compound	symmetry	case	measured	theory	remark	result
H2Mn2O3	P-3m1, No. 164	-	-	DFT (LDA)	not the ground state	largest spin moment on one atom 4.263 μB
USSe	Pnma	+1.5% uniaxial strain along [100]	-	hybrid DFT (HSE06)	-	largest spin moment on one atom 1.914 μB
Ba2MnO3	P-3m1, No. 164	-	-	PBEsol+U	-	largest spin moment on one atom 4.654 μB
CoZrO3	R-3, No. 148	-	-	DFT (r2SCAN)	-	largest spin moment on one atom 2.638 μB
H8Ni3P2O12	P2_1/c, No. 14	-	-	DFT (r2SCAN)	-	largest spin moment on one atom 1.721 μB
Ca2MnO3	Immm	+3.6% uniaxial strain along [010]	-	r2SCAN+rVV10	-	largest spin moment on one atom 4.495 μB
cubic perovskite FeBiO3	-	-	FeBiO3 (R3c): ordered moment 3.9 μB (for Fe, give or take 0.2, including the spin that spreads onto neighbouring oxygen, at 5 K, by inelastic neutron scattering, on a single crystal)	LAK	not the ground state	largest spin moment on one atom 4.016 μB
CdVF6	Fm-3m	spins ferromagnetic	-	DFT (PBEsol)	-	largest spin moment on one atom 0.828 μB
Mn4SnSb3	P-6m2, No. 187	up-up-down magnetic order	-	DFT (LDA)	-	largest spin moment on one atom 2.278 μB
Mg7MnO8	P4/mmm, No. 123	[110] axis strained by +1%, remaining dimensions unchanged	-	DFT (PBEsol)	-	largest spin moment on one atom 4.373 μB; energy relative to the unstrained cell 0.824 meV/atom; uniaxial stress, positive in tension 3.163 GPa
FePdSb	P4/nmm	spins up-down-up-down	-	DFT (LDA)	-	largest spin moment on one atom 1.787 μB; energy relative to the parallel start 160.0 meV per Fe atom
RbCaVI2Cl4	C2, No. 5	AFM, alternating (001) planes	-	WC	-	largest spin moment on one atom 1.999 μB
Sn2MnSe3S3	Cm	-	-	r2SCAN+rVV10	-	largest spin moment on one atom 3.445 μB
Li14Mn2O9	P-3, No. 147	+1% (0001) biaxial strain	-	r2SCAN+rVV10	-	largest spin moment on one atom 3.972 μB; energy relative to the unstrained cell 0.848 meV/atom; mean in-plane stress, positive in tension 1.457 GPa
Fe4Pt	I4/m, No. 87	up-up-down magnetic order	-	PBEsol+SOC	-	largest spin moment on one atom 2.519 μB; largest orbital moment on one atom, in size 0.054 μB; energy relative to the parallel start 236.5 meV per Fe atom
Na2Mn3Cl8	R-3m	spins parallel	-	hybrid DFT (HSE06)	-	largest spin moment on one atom 4.567 μB
LaMn2Sn2N	Cmmm	-	-	hybrid DFT (HSE06)	-	largest spin moment on one atom 3.601 μB
C14H24CoN2O15As4	C2/c, No. 15	lattice fixed to that of C14H24CoN2O15P4	-	optB88-vdW+U	-	largest spin moment on one atom 2.765 μB
H2MnO2	C2/m	-	H2MnO2 (trigonal, P-3m1): ordered moment 4.9 μB (for Mn, 4.2 K)	r2SCAN+rVV10	-	largest spin moment on one atom 4.555 μB
A-gadolinium sesquioxide	-	+1.6% (11-20) biaxial strain	-	hybrid DFT (HSE06)	-	largest spin moment on one atom 6.845 μB
CsScMnI6	P312, No. 149	+1.5% (0001) biaxial strain	-	DFT (r2SCAN)	-	largest spin moment on one atom 4.568 μB
Ba3Tb2O5Cl2	I4/mmm	+2.4% biaxial strain in the (110) plane	-	hybrid DFT (HSE06)	-	largest spin moment on one atom 5.862 μB
Y2CoCuO6	R-3, No. 148	-	-	DFT (r2SCAN)	-	largest spin moment on one atom 1.050 μB
NiVO4	Imma, No. 74	(001) plane strained biaxially by +2.4%, remaining dimensions unchanged	-	DFT (r2SCAN)	-	largest spin moment on one atom 0.940 μB; energy relative to the unstrained cell 18.70 meV/atom; mean in-plane stress, positive in tension 12.43 GPa
Rb2MnF5	P4/mmm, No. 123	-	ordered moment 3.3 μB (for Mn, neutron powder diffraction)	DFT (PBEsol)	-	largest spin moment on one atom 3.644 μB
ZnCrF6	R-3	-	-	r2SCAN-L	-	largest spin moment on one atom 1.853 μB
GdAgOSe	P4/nmm, No. 129	+4.5% (001) biaxial strain	-	mBEEF	-	largest spin moment on one atom 6.822 μB; energy relative to the unstrained cell 33.19 meV/atom; mean in-plane stress, positive in tension 5.935 GPa
Ba2FePtN	P4/mmm	at 4 GPa	-	DFT (r2SCAN)	doubtful: differences from other cells or methods may come from unequal k-meshes, smearings or other settings	largest spin moment on one atom 2.364 μB
Hf3VS2Se6	P3m1	-	-	HSE06+D3(BJ)	-	largest spin moment on one atom 1.383 μB
Mn2GeBr6	P-31m, No. 162	P-31m ordering, 33% unlike pairs	-	DFT (LDA)	-	largest spin moment on one atom 4.285 μB
CuAu-I-type PtMn	-	+3% (100) biaxial strain	unstrained PtMn (tetragonal, P4/mmm): ordered moment 4.3 μB (for Mn, 290 K)	DFT (LDA)	-	largest spin moment on one atom 3.386 μB
KOsOCl4	C2/m, No. 12	-	-	r2SCAN+D3(BJ)	doubtful: the k-mesh, or the interpolation on it, may be too coarse	largest spin moment on one atom 0.665 μB